Calculated properties

FeMgC2O6 (R-3); HSE06 hybrid DFT; maximum spin magnetic moment on a single atom 3.708 μ_B
WVTa4 (C2/m); r2SCAN meta-GGA; D(E) averaged from about 0.2 eV below to about 0.2 eV above E_F 1.185 states/eV per atom
MgSnPbSe3 (I4mm); PBEsol+SOC (remark: doubtful: it includes the strain energy of another functional's geometry); heat of formation -0.66 eV atom⁻¹
Cd2RbKSb2Cl12 (C2), using the KRbCd2Ir2Cl12 cell parameters; r2SCAN meta-GGA; computed bandgap 3.59 eV
CuCdGaS3 (Cm), P1 order with 57% unlike pairs; SevenNet-0 (machine-learned potential); cell volume per atom 21.3 Å^3/atom
MnTl2SiSe4 (I-42m); r2SCAN meta-GGA; cell volume per atom 26.8 Å^3/atom
AlMn4W (F-43m); DFT (PBEsol); heat of formation -0.15 eV atom⁻¹
Hg3Cr (I4/mmm); HSE06 hybrid DFT (remark: not the ground state); computed bandgap 0.00 eV
CdI2-type silicon(IV) sulfide (P-3m1), under 8 GPa; r2SCAN-L; CBM effective mass 0.35 mₑ
L12 Cu3Pd (Pm-3m); PET-MAD-S 1.6 (machine-learned potential); heat of formation -0.10 eV atom⁻¹
disilver dimolybdate (P-1); HSE06 hybrid DFT; lattice parameter along the a axis 6.042 Å; b lattice parameter 7.673 Å; cell parameter along the c axis 7.701 Å; ρ_calc 5.487 g cm⁻³; average nearest-neighbor distance ⟨d_NN⟩ 1.862 Å; distance from oxygen to the closest atom in its first coordination shell 1.695 Å; vs measured: a = 6.091, b = 7.459, c = 7.667 Å (single crystal, 150 K, single-crystal XRD, on the paper's own axes)
GaFe6Ge (P-6m2); r2SCAN meta-GGA; heat of formation -0.08 eV atom⁻¹
AuScO2 (R-3m); mBJ; CBM effective mass 0.69 mₑ
RhSc2Lu4O12 (P1); r2SCAN meta-GGA; heat of formation -3.16 eV atom⁻¹
Ni8Pt2Pd (C2/m); DFT (PBEsol); D(E) averaged from about 0.4 eV below to about 0.4 eV above E_F 1.480 states/eV per atom; spin polarisation of the electronic states near the Fermi level -56.27 %; maximum spin magnetic moment on a single atom 0.734 μ_B
Al5Cu2Ni2Pt (P4mm); HSE06 hybrid DFT; D(E) averaged from about 0.2 eV below to about 0.2 eV above E_F 0.207 states/eV per atom; shear modulus (VRH average) 62.16 GPa; Hill Young's modulus E_H 163.8 GPa; stiffness matrix element C11 197.7 GPa; stiffness matrix element C12 111.6 GPa; stiffness matrix element C13 137.8 GPa
Ga4SbBi3 (R3m); DFT (PBEsol); cell volume per atom 30.9 Å^3/atom
Fe5Si (P-3m1); DFT (PBEsol); compression modulus 230 GPa
Y6As2SbBi3 (C2/m), under 1 GPa; r2SCAN meta-GGA; largest Sb–ligand distance in the first coordination shell 3.076 Å; volumetric strain -1.517 %
Cs2RbLaF6 (Fm-3m); HSE06 hybrid DFT; cell volume per atom 25.2 Å^3/atom
ErTlS2 (P63/mmc); PET-OMat-S (machine-learned potential); cell volume per atom 26.0 Å^3/atom; vs measured: ErTlS2 (R-3m): volume 25.43 Å³/atom (diffraction)
CS14 (R-3m), under 1 GPa; DFT-LDA; direction-averaged hole mass m_h (harmonic mean) 2.647 mₑ
InSiTe3 (P-31m); vdW-DF2; heat of formation -0.18 eV atom⁻¹
Cr3Rh13 (Amm2), at 8 GPa; r2SCAN meta-GGA (remark: doubtful); maximum spin magnetic moment on a single atom 2.644 μ_B